AgVOF4 (P21/c): calculated and measured properties

Highest zone-center phonon (calculated without LO-TO splitting)
- calculated, r2SCAN meta-GGA: 997 cm⁻¹
- experiment: 1008 cm⁻¹ (powder, 295 K, Raman)